DFT results

formula & space group & system & measured & theory & remark & net magnetization [Bohr magnetons per atom] \\
\hline
TiAuNiGa & F-43m & on the lattice of TiPdNiGa & - & PBEsol & - & 0.0 \\
CrCu2Pd & Fm-3m, cubic & - & - & TASK & not the ground state & 1.1 \\
Mn2Co4GeSb & P4/mmm, tetragonal & - & - & HSE06 & - & 1.4 \\
InCoI3 & C2/m & on the lattice of InMnI3 & - & HSE06 & - & 0.6 \\
RuPt6Ni & P4/mmm, tetragonal & on the lattice of RuIr6Ni & - & PBEsol & doubtful & 0.1 \\
NdHgPO & R-3m, rhombohedral & - & - & PBEsol & - & 0.8 \\
MnRh5Ni2 & I4/mmm & - & - & v2-sregTM & doubtful & 0.2 \\
MgCo6GaC2 & Fm-3m, cubic & spins alternating (111) planes & - & r2SCAN & - & 0.0 \\
Eu3GaP3 & Cmce, orthorhombic & - & - & PBE+U & - & 3.0 \\
RbMnSb & P4/nmm, tetragonal & on the lattice of RbMnBi & - & LDA & - & 1.5 \\
BeMnTe2 & I-42d, tetragonal & - & - & r2SCAN & not the ground state & 1.2 \\
MnPt2 & Pnma, orthorhombic & - & - & LDA & - & 0.0 \\
Cs2LiVI6 & P-3m1, trigonal & - & - & PBEsol & - & 0.2 \\
Sc2TiInO6 & R3, rhombohedral & at 4 GPa & - & r2SCAN & - & 0.1 \\
U2PN2 & P-3m1 & - & - & PBEsol+SOC & - & 0.2 \\
CrPd9Ag2 & P4/mmm & spins alternating (110) planes & - & r2SCAN & doubtful & 0.0 \\
SrMnIn3 & Pm-3m, cubic & - & - & HLE16 & - & 0.0 \\
B19 TiAu & Pmma & +1.5% uniaxial strain along [010], other dimensions held & - & LDA (VWN) & - & 0.3 \\
MnTeS2 & R-3m & -2% biaxial strain in the (0001) plane & - & HSE06 & - & 1.0 \\
Pd2Au3CoIn3 & P-62m & at 5 GPa & - & r2SCAN & - & 0.2 \\
Ba4ZrTaRu2O12 & R-3m & - & - & PBEsol & - & 0.1 \\
Mn2O3 & Ia-3, cubic & - & - & OFR2 & - & 1.6 \\
Rb2NiF4 & I4/mmm & spins up-up-down & - & HSE06 & - & 0.1 \\
HfTa2CrC3 & R3m & - & - & MS0 & - & 0.3 \\
Co4Pd3Ni3 & P3m1 & +2% uniaxial strain along [11-20] & - & BEEF-vdW & - & 1.0 \\
UCu2Si2 & P4/nmm, tetragonal & +1% biaxial strain in the (100) plane & UCu2Si2 (I4/mmm): net moment 0.35 μB/atom (at 2 K, by magnetisation measurements, on a single crystal) & r2SCAN & - & 0.5 \\
Na2MnSnSe4 & I-4 & +2.4% uniaxial strain along [001] & - & PBEsol & - & 0.0 \\
C16H24F4CuN2 & C2, monoclinic & - & - & r2SCAN & - & 0.0 \\
MnRh2Ni6 & C2/m, monoclinic & - & - & PBEsol & - & 0.6 \\
Fe10CoPd & P-1 & - & - & PBEsol & - & 2.3 \\
Ce4Pt3Au & Pmm2, orthorhombic & - & - & HSE06 & - & 0.5 \\
HfZrFe4 & P-3m1 & - & - & optB88-vdW & - & 1.0 \\